Within PBE+D3(BJ), NbSnS<sub>2</sub>Se<sub>2</sub> in P3m1, no. 156 is found to have a lattice constant a of 3.574 Å and a c of 11.77 Å. Within DFT-PBEsol, the point defect O<sub>N</sub> (next to 1 In and 3 Y) in Y<sub>3</sub>Al<sub>2</sub>InN<sub>6</sub> in P31m, no. 157 (O doping level: 8.33%) is found to have a lattice constant a of 6.203 Å, a c of 5.330 Å, an average bond length at the dopant site (4 nearest neighbors) of 2.194 Å and an atomic volume change ΔΩ/Ω<sub>0</sub> of 0.097 %. Within DFT-PBEsol, rock-salt sodium bromide is found to have a lattice constant a of 5.934 Å, a mass density of 3.271 g/cc, a nearest-neighbor distance averaged over all atoms of 2.967 Å and a shortest interatomic distance of 2.967 Å. In the lab, it shows a = 5.94 Å (NaCl structure, x-ray diffraction) and a density of 3.2 g/cm³ (single crystal, 293 K). The point defect Br<sub>Se</sub> (site 2 of 3) in ZrSnSSe<sub>3</sub> in P3m1, no. 156 (-1% biaxial strain in the (0001) plane, 1/12 doping) was studied in PBE+D3(BJ), where its lattice constant a equals 3.722 Å, its c equals 12.09 Å, its average bond length at the dopant site (3 nearest neighbors) equals 2.805 Å and its atomic volume change ΔΩ/Ω<sub>0</sub> equals 0.355 %. Within DFT-PBE, Mg substituting for Ga (site 4 of 5) in Ga5N2P2As in R3m (20% Mg) is found to have a lattice constant a of 3.581 Å, a c of 47.53 Å, a mean nearest-neighbor distance d<sub>NN</sub> of the dopant site of 2.029 Å and an atomic volume change ΔΩ/Ω<sub>0</sub> of -0.365 %. C substituting for As in GaAs in P3m1 (1 in 18) was studied in DFT-r2SCAN, where its lattice constant a equals 3.945 Å, its c equals 6.534 Å, its average bond length at the dopant site (4 nearest neighbors) equals 2.041 Å and its atomic volume change ΔΩ/Ω<sub>0</sub> equals -3.317 %. Within DFT-PBEsol, LiFe<sub>6</sub>Ge<sub>4</sub> in R-3m, no. 166 is found to have a lattice constant a of 4.945 Å, a c of 19.06 Å, a mass density of 7.807 g/cc, a nearest-neighbor distance averaged over all atoms of 2.416 Å and a shortest interatomic distance of 2.404 Å. In the lab, it shows a = 5.045, c = 19.66 Å (rhombohedral, hexagonal axes). In the lab, LiFe6Ge4 (monoclinic, C2/m) shows a density of 7.1 g/cm³ (directly measured, not X-ray density). Within DFT-PBE, a (110) film of CuInAl (about 9 Å thick) is found to have a lattice constant a of 4.310 Å, a b of 6.096 Å, a nearest-neighbor distance averaged over all atoms of 2.621 Å and a thickness between the outermost atoms of 7.081 Å. The point defect Hg<sub>Ga</sub> in ordered Ga<sub>0.5</sub>Al<sub>0.5</sub>P in P-4m2, no. 115 (site fraction 1/8) was studied in DFT-r2SCAN, where its lattice constant a equals 3.880 Å, its c equals 5.479 Å, its average bond length at the dopant site (4 nearest neighbors) equals 2.516 Å and its atomic volume change ΔΩ/Ω<sub>0</sub> equals 1.239 %. ordered NaCl<sub>0.8</sub>Br<sub>0.2</sub> in R-3m, no. 166 was studied in DFT-PBEsol, where its lattice constant a equals 4.013 Å, its c equals 49.17 Å, its mass density equals 2.445 g/cc, its nearest-neighbor distance averaged over all atoms equals 2.828 Å and its shortest interatomic distance equals 2.818 Å. The point defect Zn<sub>Ga</sub> in AuGaO<sub>2</sub> in P6<sub>3</sub>/mmc, no. 194 (Zn doping level: 12.5%) was studied in DFT-PBE, where its lattice constant a equals 3.063 Å, its c equals 12.35 Å, its average bond length at the dopant site (6 nearest neighbors) equals 2.101 Å and its atomic volume change ΔΩ/Ω<sub>0</sub> equals 0.015 %. Within DFT-PBEsol, C49 titanium disilicide is found to have a lattice constant a of 3.517 Å, a b of 13.35 Å, a c of 3.556 Å, a mass density of 4.139 g/cc, a nearest-neighbor distance averaged over all atoms of 2.486 Å and a shortest interatomic distance of 2.394 Å. Experiment gives TiSi2 (Cmcm) a density of 3.9 g/cm³ (C49). Experiment gives TiSi2 (Cmcm) a = 3.55, b = 13.49, c = 3.55 Å (film, X-ray diffraction, on the paper's own axes). CaMg<sub>3</sub>H<sub>8</sub> in Immm, no. 71 was studied in DFT-r2SCAN, where its lattice constant a equals 6.343 Å, its b equals 6.377 Å and its c equals 6.709 Å. The point defect Ga<sub>Si</sub> (site 2 of 4) in SiO<sub>2</sub> (silicon dioxide) in P1, no. 1 (site fraction 1/8) was studied in DFT-PBEsol, where its lattice constant a equals 4.973 Å, its b equals 7.115 Å, its c equals 7.258 Å, its average bond length at the dopant site (4 nearest neighbors) equals 1.818 Å and its atomic volume change ΔΩ/Ω<sub>0</sub> equals 1.858 %. The point defect B<sub>C</sub> in ordered Sn<sub>0.25</sub>Si<sub>0.75</sub>C in P-43m, no. 215 (site fraction 1/16) was studied in DFT-r2SCAN, where its lattice constant a equals 4.545 Å, its average bond length at the dopant site (4 nearest neighbors) equals 2.037 Å and its atomic volume change ΔΩ/Ω<sub>0</sub> equals 1.255 %. Within DFT-PBEsol, a (001) film of Al2Si2O7 (about 9 Å thick (on the ordered crystal's own axes)) is found to have a lattice constant a of 5.173 Å, a b of 5.173 Å, a nearest-neighbor distance averaged over all atoms of 1.643 Å and a thickness between the outermost atoms of 7.205 Å. The point defect Si<sub>Sb</sub> (site 1 of 8) in ordered Ga<sub>0.5</sub>Al<sub>0.5</sub>Sb in Cm, no. 8 (Si doping level: 12.5%) was studied in DFT-r2SCAN, where its lattice constant a equals 14.29 Å, its b equals 4.299 Å, its c equals 14.96 Å, its average bond length at the dopant site (4 nearest neighbors) equals 2.456 Å and its atomic volume change ΔΩ/Ω<sub>0</sub> equals -3.216 %. Within DFT-PBEsol, ordered Ge<sub>0.25</sub>Si<sub>0.75</sub> in R3m, no. 160 is found to have a lattice constant a of 3.881 Å, a c of 18.99 Å, a mass density of 3.156 g/cc, a nearest-neighbor distance averaged over all atoms of 2.362 Å and a mean interatomic distance between silicon and its 4 nearest neighbouring atoms of 2.371 Å. Within DFT-r2SCAN, ordered In<sub>0.75</sub>Ga<sub>0.25</sub>P in P3m1, no. 156 is found to have a lattice constant a of 4.087 Å and a c of 26.97 Å. Within DFT-PBE, the point defect Cl<sub>Se</sub> in ordered SnSe<sub>0.5</sub>Te<sub>0.5</sub> in R-3m, no. 166 (site fraction 1/7) is found to have a lattice constant a of 4.440 Å, a c of 21.70 Å, an average bond length at the dopant site (6 nearest neighbors) of 3.208 Å and an atomic volume change ΔΩ/Ω<sub>0</sub> of 2.178 %. S substituting for N in FeVN2Cl2 in P-6m2 (12.5% S) was studied in rev-vdW-DF2, where its lattice constant a equals 3.143 Å, its c equals 11.30 Å, its mean nearest-neighbor distance d<sub>NN</sub> of the dopant site equals 2.433 Å and its atomic volume change ΔΩ/Ω<sub>0</sub> equals 5.293 %. B<sub>2</sub>PSb in P3m1, no. 156 was studied in DFT-PBE, where its lattice constant a equals 3.464 Å and its c equals 5.764 Å. The point defect O<sub>F</sub> (1-fold site) in CdTiH<sub>3</sub>F<sub>3</sub> in Pmmm, no. 47 (O doping level: 16.7%) was studied in DFT-PBEsol, where its lattice constant a equals 3.633 Å, its b equals 3.813 Å, its c equals 8.527 Å, its mean nearest-neighbor distance d<sub>NN</sub> of the dopant site equals 1.675 Å and its atomic volume change ΔΩ/Ω<sub>0</sub> equals -1.971 %. Within DFT-PBE, ordered GeS<sub>0.5</sub>Te<sub>0.5</sub> in Cm, no. 8 is found to have a lattice constant a of 7.470 Å, a b of 4.030 Å, a c of 6.891 Å, a mass density of 5.154 g/cc, a nearest-neighbor distance averaged over all atoms of 2.601 Å and a conventional unit-cell parameter β of 108.7 degrees. Within DFT-PBEsol, the point defect La<sub>Ca</sub> in CaPdF<sub>6</sub> in R-3, no. 148 (site fraction 1/4) (remark: doubtful) is found to have a lattice constant a of 5.251 Å and an atomic volume change ΔΩ/Ω<sub>0</sub> of 2.724 %. W<sub>2</sub>MoO<sub>9</sub> in Cmmm, no. 65 was studied in DFT-PBEsol, where its lattice constant a equals 7.407 Å, its b equals 12.80 Å, its c equals 3.803 Å, its mass density equals 5.598 g/cc, its nearest-neighbor distance averaged over all atoms equals 1.901 Å and its mean interatomic distance between oxygen and its 2 nearest neighbouring atoms equals 1.903 Å. Within DFT-PBEsol, Hf<sub>2</sub>TiVO<sub>8</sub> in Pm, no. 6 is found to have a lattice constant a of 6.206 Å, a b of 3.871 Å and a c of 9.134 Å. The point defect P<sub>O</sub> (site 3 of 3) in ordered Ba<sub>0.5</sub>Sr<sub>0.5</sub>TiO<sub>3</sub> in Amm2, no. 38 (P doping level: 4.17%) was studied in DFT-PBE, where its lattice constant a equals 8.375 Å, its b equals 5.676 Å, its c equals 5.709 Å, its average bond length at the dopant site (2 nearest neighbors) equals 2.393 Å and its atomic volume change ΔΩ/Ω<sub>0</sub> equals 5.138 %. Within DFT-PBE, ordered Sc<sub>0.6</sub>In<sub>0.4</sub>N in I4/mmm, no. 139 is found to have a lattice constant a of 3.244 Å, a c of 23.15 Å, a mass density of 5.924 g/cc, a nearest-neighbor distance averaged over all atoms of 2.260 Å and a shortest interatomic distance of 2.209 Å. Within DFT-r2SCAN, the point defect Si<sub>C</sub> in cubic diamond (carbon) (site fraction 1/54) is found to have a lattice constant a of 3.599 Å, an average bond length at the dopant site (4 nearest neighbors) of 1.721 Å and an atomic volume change ΔΩ/Ω<sub>0</sub> of 3.026 %. Within DFT-PBE, Ru substituting for Os in Os in P63/mmc (1 in 36) is found to have a lattice constant a of 2.753 Å, a c of 4.346 Å, an average bond length at the dopant site (12 nearest neighbors) of 2.722 Å and an atomic volume change ΔΩ/Ω<sub>0</sub> of -0.100 %. Ga<sub>2</sub>AlAs<sub>3</sub> in Imm2, no. 44 was studied in DFT-PBEsol, where its lattice constant a equals 4.028 Å, its b equals 12.07 Å, its c equals 5.681 Å, its mass density equals 4.705 g/cc, its nearest-neighbor distance averaged over all atoms equals 2.461 Å and its shortest interatomic distance equals 2.458 Å.